Calculated properties

1. ZnCN2 (P42/mmc): hybrid DFT (HSE06) formation energy -0.04 eV atom⁻¹
2. Sr3Se2S (Cc), (010) surface: r2SCAN+rVV10 ionization potential (IP) 4.71 eV
3. Sr3In2 intermetallic (I4/mmm): r2SCAN+rVV10 formation energy -0.45 eV atom⁻¹
4. Al2Sn4O11 (P-1): r2SCAN+rVV10 largest eigenvalue of κ_lat (r2SCAN, phonon BTE, T = 300 K) 16.54 W m-1 K-1
5. TlSeS2 (P1): r2SCAN+rVV10 magnetization M 0.00 μ_B/atom
6. LiBe4P3 (R-3m): hybrid DFT (HSE06) average volume per atom 13.2 Å3/atom
7. sulvanite-type copper tantalum telluride: AMSET without the carriers' screening of phonons (r2SCAN's bands fitted to HSE06's, with spin-orbit coupling) Seebeck coefficient calculated with AMSET at 600 K and an electron concentration of 10¹⁹ cm⁻³ -515 uV/K, inverse electron lifetime due to polar phonons in the impurity-free crystal at 600 K 21.0 per ps
8. rhombohedral Sb (R-3m): r2SCAN+D4 average volume per atom 30.8 Å3/atom; vs expt.: volume 30.14 Å³/atom (diffraction)
9. indium gallium telluride (InGa2Te3) (C2/m): hybrid DFT (HSE06) theoretical Eg 1.62 eV
10. AlB2-type tantalum diboride (P6/mmm): r2SCAN+rVV10 magnetization M 0.00 μ_B/atom
11. indium niobium sulfide (InNbS2) (P-6m2): Meep, on r2SCAN+rVV10 wire-grid PER at 365 nm 24.2 dB, wire-grid transmittance T at λ = 365 nm 65 %
12. CuAu-ordered InAlAs2 (P-4m2): r2SCAN's bands fitted to HSE06's (with spin-orbit coupling) HSE06 band gap of the underlying bands, including spin–orbit coupling 1.43 eV